Computed values

formula & space group & measured & theory & mean atomic volume [Å³/atom] \\
\hline
C54 titanium digermanide & Fddd & volume = 15.97 Å³/atom (diffraction) & r2SCAN+rVV10 & 15.7 \\
tetragonal LaHoO2Te & P4/nmm & - & r2SCAN & 20.6 \\
InAlAs$_{2}$ & R3m & - & optB86b-vdW & 25.8 \\
KCuP$_{3}$ & Cmmm & - & r2SCAN & 26.5 \\